DFT results

αII-oxovanadium(V) phosphate was studied in r2SCAN+rVV10, where its u_rms of V along c at 298 K equals 0.085 Å, its u_rms of V perpendicular to c at 298 K equals 0.066 Å, its u_rms of P along c at 298 K equals 0.093 Å, its u_rms of P perpendicular to c at 298 K equals 0.061 Å, its u_rms of O along c at 298 K equals 0.108 Å and its u_rms of O perpendicular to c at 298 K equals 0.088 Å.

Electrons in TiRhAs in Pnma was studied in r2SCAN + SOC (remark: The undoped crystal's own electrons and holes change the coefficient by 10 μV/K or more up to 10²⁰ per cm³ at 300 K, up to 10²¹ at 600 K and up to 10²¹ at 900 K, and the second set's often at heavier doping and lower temperature too. Those values, of which some even have their sign reversed, hang on the overlap, and on giving electrons and holes the same relaxation time. r2SCAN can close a real gap. HSE06 gives these bands no gap), where its Seebeck coefficient S at T = 600 K and doping concentration 1e+18 cm⁻³ equals 16 uV/K, its Seebeck coefficient S at T = 600 K and doping concentration 1e+19 cm⁻³ equals 15 uV/K, its Seebeck coefficient S at T = 600 K and doping concentration 1e+20 cm⁻³ equals 7 uV/K and its Seebeck coefficient S at T = 600 K and doping concentration 1e+21 cm⁻³ equals -38 uV/K.

Within PBEsol + SOC, orthorhombic Sn2LaCa in Amm2 is found to have an a-axis resistivity at 300 K of 38 μΩ-cm, a 300 K resistivity in the b direction of 190 μΩ-cm and a resistivity parallel to c at 300 K of 100 μΩ-cm.

Within r2SCAN, hilgardite-1A (Ca2B5O9Cl·H2O) in P1 is found to have a max. polar LO freq. of 3652 1/cm.

Within r2SCAN+U, ilmenite-type MnZnO3 is found to have an average frequency weighted by the Zn partial VDOS of 174 1/cm, an average frequency weighted by the Mn partial VDOS of 346 1/cm and an average frequency weighted by the O partial VDOS of 472 1/cm.

Within r2SCAN+rVV10, Se2S in P21 is found to have an average frequency weighted by the Se partial VDOS of 131 1/cm and an average frequency weighted by the S partial VDOS of 230 1/cm.

Valence-band holes in monoclinic AlGaSe3 in Cc was studied in r2SCAN + SOC, where its Seebeck coefficient S at T = 600 K and doping concentration 1e+18 cm⁻³ equals 695 uV/K, its Seebeck coefficient S at T = 600 K and doping concentration 1e+19 cm⁻³ equals 497 uV/K, its Seebeck coefficient S at T = 600 K and doping concentration 1e+20 cm⁻³ equals 302 uV/K and its Seebeck coefficient S at T = 600 K and doping concentration 1e+21 cm⁻³ equals 119 uV/K.

Within r2SCAN, tetragonal ZnPrSbO in P4/nmm (at T = 300 K) is found to have a lattice thermal conductivity κ_L of 3.6 W/m·K, an isotopically pure κ_ph of 3.6 W/m·K, a lattice contribution to the thermal conductivity with 100 nm grains of 2.6 W/m·K, a lattice heat diffusivity of 2.0 mm²/s, a constant-volume heat capacity of 1.80 MJ/(m³ K) and an anharmonic phonon line width in % of frequency (heat-capacity-weighted average) of 2.4.

In experiments on GeS2 (Fdd2), the refractive index is 2.3 (orthorhombic, single crystal, greatest principal value, yellow light). orthorhombic germanium disulphide in Fdd2 was studied in HSE06, where its ε_∞ equals 4.63, its n equals 2.15, its Δn equals 0.184, its normal-incidence reflectivity from ε_∞ equals 0.134 and its electronic part of the polarisability (α_el) equals 9.94 Å³ per formula unit.

Valence-band holes in cubic InKRb2F6 in Fm-3m was studied in r2SCAN + SOC, where its (S²σ/τ)_max at T = 300 K equals 35 ×10¹⁰ W/(m K² s), its (S²σ/τ)_max at T = 600 K equals 37 ×10¹⁰ W/(m K² s) and its (S²σ/τ)_max at T = 900 K equals 32 ×10¹⁰ W/(m K² s).

Experiment gives PoO2 (Fm-3m) a volume of 15.33 Å³/atom (diffraction). Within r2SCAN, cubic polonium(IV) oxide in Fm-3m is found to have a volume per atom of 13.5 Å^3/atom.

Within HSE06 + SOC, electron transport in monoclinic trilithium tantalate in P2/c is found to have a (S²σ/τ)_max at T = 300 K of 14 ×10¹⁰ W/(m K² s), a (S²σ/τ)_max at T = 600 K of 30 ×10¹⁰ W/(m K² s) and a (S²σ/τ)_max at T = 900 K of 37 ×10¹⁰ W/(m K² s).